Simulation summary

## Hf2Ge (I4/mcm, no. 140), hafnium-site gold, 1 out of 16
r2SCAN results
electronic density of states near the Fermi level (within about 0.4 eV): 0.505 states/eV per atom

## ordered HfS1.5Se0.5, neutral vacant sulfur site (site 3 of 6) in a sheet, 36-atom supercell
HSE06 results
electron affinity (EA): 4.66 eV

## Cd2HgSe3 (Cm), neutral Se interstitial, 30-atom cell
r2SCAN results
largest displacement of a host atom: 1.228 Å

## 8H-silicon carbide, silicon-site niobium (site 2 of 4), x_Nb = 4.17%
PBEsol+DMFT results
largest persistent d-electron local moment in the paramagnet: 0.345 Bohr magnetons
maximum instantaneous local moment of a d shell: 1.640 Bohr magnetons

## K3BiO4 (P-1, no. 2), neutral native oxygen interstitial, 32-atom cell, chemical potentials of the pure elements
r2SCAN results
defect formation enthalpy ΔH_f: 0.55 eV

## MnSe2O5 (C2/c), (001) surface, 12.7 Å film
LDA results
computed bandgap: 1.60 eV

## uranium trisilicide(111) slab (Pm-3m, no. 221), d_slab = 11.5 Å
r2SCAN results
average nearest-neighbor distance ⟨d_NN⟩: 2.679 Å
extent of the slab's atomic coordinates along the surface normal: 9.184 Å
closest atom–atom distance: 2.487 Å

## SrSbO2Cl (P21/m), (010) surface, 8.3 Å film
HSE06 results
computed smallest direct gap: 4.283 eV

## BaMgGa (P4/nmm, no. 129), gallium-site tin, 1 out of 8
HSE06 results
remark: doubtful: it includes the strain energy of another functional's geometry
energy of substitution: -0.88 eV

## Cd3HgSe4 (Pmn21), Au substituting for Hg, 1 in 4
PBEsol results
energy of substitution: 1.35 eV

## Sc2IrAl (Fm-3m, no. 225), neutral vacant iridium site, 32-atom supercell
r2SCAN results
mean outward displacement of first-shell atoms from the defect site: -0.046 Å
largest displacement of a host atom: 0.046 Å

## scrutinyite-type tin dioxide(110) slab, d_slab = 7.3 Å
HSE06 results
computed bandgap: 3.14 eV
experiment: SnO2 (Pbcn): band gap = 3.74 eV (film, optical transmission)

## NiSnBi(11-20) slab (R-3m, no. 166), d_slab = 6.4 Å
r2SCAN results
work function: 4.56 eV

## copper molybdate-III
PBEsol results
remark: not the ground state
mean atomic volume: 11.0 A^3/atom
experiment: volume = 11.13 Å³/atom (diffraction)

## Ir2Cu3Al3 (P3m1, no. 156), neutral vacant iridium site (next to 4 Al and 7 Cu), 32-atom cell, chemical potentials of the pure elements
PBEsol results
defect formation enthalpy ΔH_f: 1.18 eV

## RbLiH2Br2Cl2 (C2, no. 5)
PET-MAD-S 1.6 (machine-learned potential) results
modulus of rigidity (Hill average): 6.61 GPa
isotropic Young's modulus in the Voigt–Reuss–Hill (VRH) scheme: 16.85 GPa
maximum zone-centre vibrational frequency of the computational cell: 1480 cm⁻¹
excess enthalpy over a mechanical mixture of I222 RbLiH2Cl4 and I222 RbLiH2Br4: -3.557 meV atom⁻¹
VRH Poisson's ratio: 0.274
longitudinal wave velocity of the polycrystalline aggregate: 2.832 km s⁻¹

## KLiO(001) slab (Cmce, no. 64), d_slab = 9.6 Å
HLE16 results
electron affinity (EA): 1.58 eV

## Hg3ZnSeTe3 (R3m, no. 160), tellurium-site bismuth (next to 4 Hg), 1 out of 12
HSE06 results
remark: doubtful
net spin magnetisation per cell: 0.250 Bohr magnetons
highest spin moment of any atom: 0.070 Bohr magnetons

## ZrTiVN4 (Cmc2_1, no. 36)
r2SCAN results
formation enthalpy: -1.53 eV atom⁻¹

## γ-germanium nitride, germanium-site rhenium (6-fold site), 1 out of 12
PBEsol results
remark: doubtful: the moment doesn't fit the electron count, so bands are partly filled on this k-mesh
net spin magnetisation per cell: 2.291 Bohr magnetons
highest spin moment of any atom: 1.161 Bohr magnetons

## RuAl2 (Fddd, no. 70)
PBEsol+DMFT results
largest persistent d-electron local moment in the paramagnet: 0.040 Bohr magnetons
maximum instantaneous local moment of a d shell: 1.405 Bohr magnetons

## Co3Pt5 (P4/mmm)
r2SCAN+rVV10 results
electronic density of states near the Fermi level (within about 0.4 eV): 0.777 states/eV per atom
near-E_F spin polarization: -53.63 %
highest spin moment of any atom: 2.242 Bohr magnetons

## MoCo8 (I4/mmm, no. 139), neutral nitrogen at an interstitial site, 27-atom simulation cell, Co-rich chemical potentials
r2SCAN results
defect formation enthalpy ΔH_f: -0.14 eV

## Mo2RhNi (Pmmm, no. 47)
PBEsol results
bulk modulus: 279 GPa

## Hf3Fe2Cu (P4/mmm), (110) surface, 4.4 Å film
r2SCAN results
specific surface energy: 2.02 J/m2

## Fe2Pd6Cu(010) slab (Fmmm, no. 69), d_slab = 10.9 Å
EAM (force field) results
specific surface energy: 1.67 J/m2

## SrCoTeO5 (C2/c, no. 15)
HSE06 results
net spin moment: 0.38 μ_B/atom

## rhombohedral barium bismuthate, bismuth-site strontium (site 2 of 2), 1 out of 8
PET-OMat-S (machine-learned potential) results
energy of substitution: -2.63 eV

## Ta2W2MoN5 (P-6m2), neutral Mo vacancy, 40-atom cell, from the pure elements
OFR2 results
defect formation enthalpy ΔH_f: -1.40 eV

## Y5RhPd4 (P4/mmm, no. 123)
r2SCAN results
mean atomic volume: 21.1 A^3/atom

## GaSF, Cd substituting for Ga in a sheet, 1 in 12
HSE06 results
computed largest energy gap near the Fermi level: 4.123 eV
net spin magnetisation per cell: 1 Bohr magnetons
highest spin moment of any atom: 0.217 Bohr magnetons

## ZrTi2C3(100) slab (I4/mmm, no. 139), d_slab = 9.4 Å
PET-OMat-S (machine-learned potential) results
specific surface energy: 2.94 J/m2